Simulation summary

Within r²SCAN, orthorhombic CaLa2Zn2 intermetallic (Cmcm) is found to have a volume of 28 Å³/atom.

Within r2SCAN+rVV10, monoclinic C7H5N5 (P21/m) is found to have a volume of 10 Å³/atom. Experiment gives C7H5N5 (P21/m) a volume of 10.90 Å³/atom (296 K, diffraction).

monoclinic C2H3ClCu2N4S (C2/c) was studied in r2SCAN+rVV10, where its volume equals 13 Å³/atom. In experiments on it, the volume is 13.33 Å³/atom (296 K, diffraction).

RbZn3(CO3)4 (R32) was studied in r²SCAN, where its volume equals 11 Å³/atom.

tetragonal MgPtCu2 intermetallic (P4/mmm) was studied in r²SCAN, where its volume equals 14 Å³/atom.

tetragonal lanthanum palladium germanide La5Pd2Ge (I4/mcm) was studied in r²SCAN, where its volume equals 28 Å³/atom.

Within r2SCAN+rVV10, orthorhombic LaSn2Bi2 intermetallic (Cmcm) is found to have a volume of 30 Å³/atom.

orthorhombic neodymium osmium oxide NdOsO4 (Pna21) was studied in r²SCAN, where its volume equals 13 Å³/atom. In the lab, it shows a volume of 12.82 Å³/atom (diffraction).